How well do first-principles methods describe BaOs4Sb12 (Im-3)?

Lattice constant a. Calculations give 9.402 Å with DFT (r2SCAN). Measurements give 9.335 Å (filled skutterudite), 9.34 Å (filled skutterudite) and 9.335 Å (powder, X-ray diffraction).

Band gap. Calculations give 0.00 eV with r²SCAN+rVV10 and 0.00 eV with DFT (r2SCAN). Measurements give 0 eV (filled skutterudite, a metal, no gap).